DFT results

LaAgZn2 in Pnma was studied in GGA-PBEsol, where its DOS near EF (about ±0.4 eV) equals 0.687 states/eV per atom, its VRH shear modulus G equals 26.30 GPa, its VRH Young's modulus equals 70.46 GPa, its Poisson's ratio (Hill) equals 0.340, its longitudinal sound velocity vl (polycrystalline) equals 3.717 km s⁻¹ and its isotropic aggregate VS equals 1.832 km s⁻¹.
Within WC, Sn_As in Fe2SrPAs in I4mm (1 in 5) is found to have a DOS near EF (about ±0.4 eV) of 0.722 states/eV per atom.
Within GGA-PBEsol, wurtzite GaP in P63mc is found to have a cell volume per atom of 20.1 Å³/atom. Experimentally, GaP (F-43m) has a volume of 20.24 Å³/atom (diffraction).
A (010) film of Hf3Pt2PdZnIn2 (about 13 Å thick ({10-10} on the underlying hexagonal axes), with Al for the outermost In) was studied in r²SCAN, where its DOS near EF (about ±0.2 eV) equals 0.580 states/eV per atom.
Within rVV10, HfSn2SiO6 in R3 is found to have a wavenumber of the lowest-lying optical phonon at the Brillouin zone centre (negative if imaginary) of 109.2 cm-1.
PdSrPO5 in C2/c was studied in GGA-PBEsol (remark: doubtful: a missing or small moment may come from starting with too little spin, or none), where its DOS near EF (about ±0.4 eV) equals 0.469 states/eV per atom.
Within r²SCAN+rVV10, CoTeI in C2/m is found to have an electron effective mass of 0.51 mₑ.
Within AM05, MoNb2TaC2 in P3m1 is found to have a DOS near EF (about ±0.4 eV) of 0.388 states/eV per atom.
Dy substituting for Lu in scheelite-type LuVO4 in I41/a (25% Dy) was studied in GGA-PBEsol, where its unit cell dimension a equals 4.968 Å, its length of lattice vector c equals 10.99 Å, its average bond length at the dopant site (8 nearest neighbors) equals 2.341 Å and its ΔV_atom/V_atom equals 1.033 %.
Within GGA-PBEsol, the (110) surface of MgAu2Bi in P4/mmm (4.8 Å film) is found to have a DOS near EF (about ±0.2 eV) of 0.458 states/eV per atom.
Within GGA-PBEsol, a (001) film of IrSbAs (about 9 Å thick (on the ordered crystal's own axes), with Bi for the outermost As) is found to have a ⟨dNN⟩ of 2.481 Å, a thickness d from the bottommost to the topmost atom of 8.045 Å and a nearest-neighbour distance from a substitution site to the rest of the slab of 2.681 Å.
Within rev-vdW-DF2, neutral V_Rb in PdRb2Se2 in Immm (35-atom cell, from the pure elements) (remark: doubtful: it includes the strain energy of another functional's geometry) is found to have a formation energy E_f of 2.46 eV.